Simulation summary

We ran OFR2 on Hf2Nb2N3 [Imm2] (on the lattice of Hf2W2N3) and found that its computed electronic band gap is 0.00 eV.
When the Mn-Pt-Sn compound Mn₂PtSn [F-43m] is calculated with SCAN (remark: not the ground state), the computed electronic band gap is 0.00 eV.
When the Hf-Rh-Pt-Pd compound HfRhPtPd [Pmmm] is calculated with SevenNet-l3i5 (machine-learned potential), the isotropic shear modulus μ (Hill approximation) is 66.28 GPa, the polycrystalline Young's modulus (Hill) is 179.7 GPa, the ν (Hill average) is 0.356, the longitudinal wave velocity of the polycrystalline aggregate is 4.434 km/s, the aggregate shear-wave velocity VS is 2.099 km/s and the Debye temperature from elastic constants is 278.5 K.
When TlAsSe₂ [R3m] is calculated with PBEsol, the computed electronic band gap is 0.28 eV.
When the magnesium cadmium zinc selenide Mg₆CdZnSe₈ [P4/mmm] is calculated with HSE06, the computed electronic band gap is 0.40 eV.
When the lithium yttrium nickel silicide LiYNiSi [F-43m] is calculated with LDA, the C44 is 48.26 GPa, the ν (Hill average) is 0.292, the longitudinal wave velocity of the polycrystalline aggregate is 5.894 km/s, the aggregate shear-wave velocity VS is 3.194 km/s and the Debye temperature from elastic constants is 438.2 K.
When the tin vanadium sulfide SnVS₄ [P2/m] is calculated with LDA, the near-Fermi-level density of states (DOS, window half-width ≈ 0.2 eV) is 0.521 states/eV per atom, the electron spin polarization in an energy window around EF is 35.91 % and the largest local spin magnetic moment μ_spin is 0.600 μB.
When TlPF₆ (thallium hexafluorophosphate) [R-3m] ((0001) in-plane biaxial strain of +0.8%) is calculated with LDA, the mean atomic volume is 13.5 Å3/atom. In experiments on unstrained TlPF6 (Pa-3), the volume is 15.64 Å³/atom (diffraction).
We ran HSE06 on ZnHgCdMgS₄ [Pm] and found that its mean atomic volume is 23.4 Å3/atom.
When the yttrium hafnium niobium germanide YHfNb₂Ge₂ [P4mm] is calculated with PBEsol, the near-Fermi-level density of states (DOS, window half-width ≈ 0.2 eV) is 0.708 states/eV per atom, the C11 is 157.8 GPa, the C12 is 164.5 GPa, the C13 is 74.56 GPa, the C33 is 251.2 GPa and the C44 is 79.06 GPa.
When BiPO4 [Cmcm] (at 4 GPa) is calculated with r²SCAN, the low-frequency dielectric constant is 47.4.
We ran r²SCAN on SrCaF4 [R-3m] and found that its formation energy per atom is -4.25 eV per atom.